{"formula": "γ-Cu3Sn", "sg": "Fm-3m", "xc": "HSE", "calculated E_g [eV]": 0.0, "measured": "Cu3Sn (phase not stated): band gap 0 eV (a metal, no gap)"}
{"formula": "AtIBr2", "sg": "Cmc21", "case": "at 2 GPa", "xc": "rVV10", "calculated E_g [eV]": 0.2}
{"formula": "ordered In₀.₇₅Ga₀.₂₅As₀.₅Sb₀.₅", "sg": "Pmm2", "case": "uniaxial strain ∥ [010]: +1%", "xc": "GGA-PBEsol", "calculated E_g [eV]": 0.0}
{"formula": "VTi₂C₂", "sg": "P6₃/mmc", "xc": "GGA-PBEsol", "calculated E_g [eV]": 0.0}
{"formula": "Ga2B2N3As", "sg": "P3m1", "case": "at 6 GPa", "xc": "HSE", "calculated E_g [eV]": 0.0}
{"formula": "Zn4InGaO7", "sg": "P63/mmc", "xc": "rMGGAC", "calculated E_g [eV]": 1.7, "measured": "Zn4InGaO7 (amorphous): optical gap 2.85 eV (298 K, nominal target composition, film Zn content differs, Tauc plot)"}
{"formula": "Ir₂P₅O₁₂", "sg": "C2/m", "xc": "r²SCAN", "calculated E_g [eV]": 0.0}
{"formula": "2H delafossite AgAlO₂", "xc": "Hartree-Fock", "calculated E_g [eV]": 11.0, "measured": "AgAlO2 (β, cristobalite type): band gap 2.95 eV"}
{"formula": "AgTaI₆", "sg": "C2/m", "case": "lattice fixed to that of NaTaI₆", "xc": "HSE06+D3", "calculated E_g [eV]": 1.1}
{"formula": "Cu3AsS4", "sg": "P-43m", "case": "+3% uniaxial strain along [001], other dimensions held", "xc": "HSE", "calculated E_g [eV]": 0.0, "measured": "unstrained Cu3AsS4 (Pmn21): band gap 1.28 eV (powder, diffuse reflectance absorption edge)"}
{"formula": "AgCdHgBSe₄", "sg": "I4̄", "case": "uniaxial strain ∥ [100]: +2%", "xc": "TASK", "calculated E_g [eV]": 0.8}
{"formula": "YNiSb", "sg": "F-43m", "case": "+1.6% biaxial strain in the (001) plane", "xc": "SCAN", "calculated E_g [eV]": 0.3}
{"formula": "SrHfO₃", "sg": "Cmcm", "case": "uniaxial strain ∥ [100]: +1%", "xc": "HSE", "calculated E_g [eV]": 4.9, "measured": "unstrained SrHfO3 (cubic perovskite, Pm-3m): band gap 6.1 eV"}
{"formula": "La₄PdO₇", "sg": "C2/m", "xc": "HSE", "calculated E_g [eV]": 2.2}
{"formula": "B2PAs", "sg": "P3m1", "case": "+1.2% biaxial strain in the (0001) plane", "xc": "DFT-LDA", "calculated E_g [eV]": 0.9}
{"formula": "Ti₂VNi₃", "sg": "R3̄m", "case": "uniaxial strain ∥ [11̄00]: +1%", "xc": "r²SCAN", "calculated E_g [eV]": 0.0}
{"formula": "WMoRuCo₅", "sg": "C2", "xc": "optPBE-vdW", "calculated E_g [eV]": 0.0}
{"formula": "Sc2TaCo", "sg": "Imm2", "case": "+1% biaxial strain in the (010) plane", "xc": "GGA-PBEsol", "calculated E_g [eV]": 0.0}
{"formula": "ordered Cs₀.₅Rb₀.₅InBr₂", "sg": "C2", "case": "C2 chemical order, 100% hetero-pairs", "xc": "HSEsol", "calculated E_g [eV]": 2.8}
{"formula": "TiNi₆Ga", "sg": "P4/mmm", "xc": "HSE", "calculated E_g [eV]": 0.0}
{"formula": "Ce₂O₂Cl₅", "sg": "Cmmm", "xc": "HSE03", "calculated E_g [eV]": 0.0}
{"formula": "LuZrSi₂", "sg": "Amm2", "case": "lattice fixed to that of YLuSi₂", "xc": "HSE", "calculated E_g [eV]": 0.0}
{"formula": "CsCl-type CaHg", "sg": "Pm-3m", "xc": "HSE12s+SOC", "calculated E_g [eV]": 0.0, "measured": "band gap 0 eV (B2 (CsCl type), a metal, no gap)"}
{"formula": "rocksalt CdO", "case": "uniaxial strain ∥ [001]: +2.25%", "xc": "TPSS", "calculated E_g [eV]": 0.0, "measured": "CdO (Fm-3m): optical gap 2.29 eV (polycrystal, direct, Burstein-shifted, electron concentration 0.9 to 1.6e20 cm-3, photocurrent quantum yield spectra)"}